First-principles data

W2Mo2S5Se3 (Cm), free-standing 2D crystal, thickness 1 layer by HSE06@PBE (remark: doubtful) -> VBM depth below vacuum 5.6 eV
ordered Mo0.5W0.5Se2 (P-3m1), neutral antisite Se on the W sublattice (Se_W), 36-atom supercell, elemental reference states by PBE+D3(BJ) -> formation enthalpy 4.7 eV
Co2TiSnO6 (R3) by r2SCAN+rVV10 -> maximum local spin moment 2.576 Bohr magnetons
2H-WTe2 (P63/mmc), sheet, 3 layers by optB88-vdW -> calculated Eg 1.0 eV; vs experimental value: WTe2 (6-layer polytype, Pmn21): band gap 0.03 eV (film, doped, 2 layers, 10 K, ARPES)